{"formula": "alpha-Bi₂SeO₅", "case": "biaxially strained by +0.8% in the (100) plane", "xc": "PET-OMat-S+D3(BJ) (machine-learned potential)", "remark": "without LO-TO splitting", "highest-frequency Γ mode without LO–TO splitting [cm⁻¹]": 775}
{"formula": "Cs₂KCo₃Se₆", "sg": "C2/m, no. 12", "case": "+2.4% biaxial strain in (100), no Poisson relaxation", "xc": "hybrid DFT (HSE06)", "remark": "without LO-TO splitting", "highest-frequency Γ mode without LO–TO splitting [cm⁻¹]": 280}
{"formula": "Hg₃ZnS₃Te", "sg": "Pm, no. 6", "xc": "Stillinger-Weber (force field)", "remark": "without LO-TO splitting", "highest-frequency Γ mode without LO–TO splitting [cm⁻¹]": 414}
{"formula": "In₂Al₂N₃P", "sg": "P3m1, no. 156", "xc": "SevenNet-l3i5 (machine-learned potential)", "remark": "without LO-TO splitting", "highest-frequency Γ mode without LO–TO splitting [cm⁻¹]": 731}
{"formula": "Mg₅ZnS₂Te₄", "sg": "P3m1, no. 156", "xc": "DFT (r2SCAN)", "remark": "without LO-TO splitting", "highest-frequency Γ mode without LO–TO splitting [cm⁻¹]": 374}
{"formula": "LiZrCu4", "sg": "F-43m", "xc": "DFT (PBEsol)", "remark": "without LO-TO splitting", "highest-frequency Γ mode without LO–TO splitting [cm⁻¹]": 362}
{"formula": "Cs₂SrPb₂Se₄", "sg": "C2/m, no. 12", "case": "-1.5% biaxial strain in (001), no Poisson relaxation", "xc": "DFT (r2SCAN)", "remark": "without LO-TO splitting", "highest-frequency Γ mode without LO–TO splitting [cm⁻¹]": 180}
{"formula": "TiPdCuIn", "sg": "F-43m", "xc": "DFT (PBEsol)", "remark": "without LO-TO splitting", "highest-frequency Γ mode without LO–TO splitting [cm⁻¹]": 203}
{"formula": "WMoIrAl", "sg": "F-43m, no. 216", "xc": "MACE-MPA-0 (machine-learned potential)", "remark": "without LO-TO splitting", "highest-frequency Γ mode without LO–TO splitting [cm⁻¹]": 274}
{"formula": "BaMgOPo", "sg": "P6₃mc, no. 186", "xc": "DFT (PBEsol)", "remark": "without LO-TO splitting", "highest-frequency Γ mode without LO–TO splitting [cm⁻¹]": 615}
{"formula": "Li₃NbSe₂Te₂", "sg": "Cmm2, no. 35", "xc": "SevenNet-0 (machine-learned potential)", "remark": "without LO-TO splitting", "highest-frequency Γ mode without LO–TO splitting [cm⁻¹]": 361}
{"formula": "Cr2Mn3Al", "sg": "P4/mmm", "case": "at 20 GPa", "xc": "PET-OMat-S (machine-learned potential)", "remark": "without LO-TO splitting", "highest-frequency Γ mode without LO–TO splitting [cm⁻¹]": 436}
{"formula": "high-temperature hexagonal BaAl₂O₄", "case": "-1.5% [1-100] uniaxial strain", "xc": "B3LYP+SOC", "remark": "without LO-TO splitting", "highest-frequency Γ mode without LO–TO splitting [cm⁻¹]": 953}
{"formula": "Mg₃N₂", "sg": "P6₃/mmc, no. 194", "xc": "DFT (PBEsol)", "remark": "without LO-TO splitting", "highest-frequency Γ mode without LO–TO splitting [cm⁻¹]": 668}
{"formula": "SrZnSn", "sg": "P63/mmc", "xc": "DFT (PBEsol)", "remark": "without LO-TO splitting", "highest-frequency Γ mode without LO–TO splitting [cm⁻¹]": 192}
{"formula": "Y₂NiAg", "sg": "Amm2, no. 38", "case": "applied [001]–[100] shear of +2.25%", "xc": "hybrid DFT (HSE06)", "remark": "without LO-TO splitting", "highest-frequency Γ mode without LO–TO splitting [cm⁻¹]": 190}
{"formula": "Hf₄CN₃", "sg": "Pmmm, no. 47", "xc": "hybrid DFT (HSE06)", "remark": "without LO-TO splitting", "highest-frequency Γ mode without LO–TO splitting [cm⁻¹]": 625}
{"formula": "Ti₃N", "sg": "Cmmm, no. 65", "xc": "optPBE-vdW", "remark": "without LO-TO splitting", "highest-frequency Γ mode without LO–TO splitting [cm⁻¹]": 665}
{"formula": "cubic double perovskite Ba₂ZnWO₆", "xc": "DFT (r2SCAN)", "remark": "without LO-TO splitting", "highest-frequency Γ mode without LO–TO splitting [cm⁻¹]": 813, "experiment": "highest zone-centre phonon = 822 cm⁻¹ (powder, Raman)"}
{"formula": "Sc₂InO", "sg": "R-3m, no. 166", "xc": "DFT (PBEsol)", "remark": "without LO-TO splitting", "highest-frequency Γ mode without LO–TO splitting [cm⁻¹]": 443}
{"formula": "polar orthorhombic HfO₂", "sg": "Pca2₁, no. 29", "xc": "PBEsol0", "remark": "without LO-TO splitting", "highest-frequency Γ mode without LO–TO splitting [cm⁻¹]": 757, "experiment": "HfO2 (monoclinic, P21/c): highest zone-centre phonon = 774 cm⁻¹ (highest Raman-active mode, Raman spectroscopy)"}
{"formula": "hexagonal diamond Si", "case": "biaxially strained by +1% in the (11-20) plane", "xc": "spline MEAM (force field)", "remark": "without LO-TO splitting", "highest-frequency Γ mode without LO–TO splitting [cm⁻¹]": 498, "experiment": "unstrained Si (4-layer polytype, P63/mmc): highest zone-centre phonon = 516 cm⁻¹ (powder, Raman at room temperature)"}
{"formula": "WF₃", "sg": "C2/m, no. 12", "xc": "r2SCAN+rVV10", "remark": "without LO-TO splitting", "highest-frequency Γ mode without LO–TO splitting [cm⁻¹]": 607}
{"formula": "NaLiS2", "sg": "P-6m2", "xc": "SevenNet-l3i5 (machine-learned potential)", "remark": "without LO-TO splitting", "highest-frequency Γ mode without LO–TO splitting [cm⁻¹]": 413}
{"formula": "ScAl4N5", "sg": "I-4m2", "case": "-1.5% uniaxial strain along [100]", "xc": "DFT (PBEsol)", "remark": "without LO-TO splitting", "highest-frequency Γ mode without LO–TO splitting [cm⁻¹]": 825}
{"formula": "GeAs₂STe₃", "sg": "R3m, no. 160", "xc": "r2SCAN+rVV10", "remark": "without LO-TO splitting", "highest-frequency Γ mode without LO–TO splitting [cm⁻¹]": 234}
{"formula": "TiAu₄", "sg": "I4/m, no. 87", "case": "-0.75% [100] uniaxial strain", "xc": "EAM (force field)", "remark": "without LO-TO splitting", "highest-frequency Γ mode without LO–TO splitting [cm⁻¹]": 189}
{"formula": "Ba₂Cd₂Au₄ZnCu", "sg": "C222, no. 21", "xc": "DFT (r2SCAN)", "remark": "without LO-TO splitting", "highest-frequency Γ mode without LO–TO splitting [cm⁻¹]": 139}
{"formula": "Cs₄OCl₂", "sg": "I4/mmm, no. 139", "xc": "N12", "remark": "without LO-TO splitting", "highest-frequency Γ mode without LO–TO splitting [cm⁻¹]": 219}
{"formula": "CaRhNiPb₂", "sg": "I-4m2, no. 119", "xc": "DFT (PBEsol)", "remark": "without LO-TO splitting", "highest-frequency Γ mode without LO–TO splitting [cm⁻¹]": 194}
{"formula": "Ca₆Ge₂O", "sg": "Fm-3m, no. 225", "xc": "DFT (PBEsol)", "remark": "without LO-TO splitting", "highest-frequency Γ mode without LO–TO splitting [cm⁻¹]": 353}
{"formula": "B2 CoFe", "case": "+2.4% biaxial strain in (110), no Poisson relaxation", "xc": "HISS", "remark": "without LO-TO splitting", "highest-frequency Γ mode without LO–TO splitting [cm⁻¹]": 278}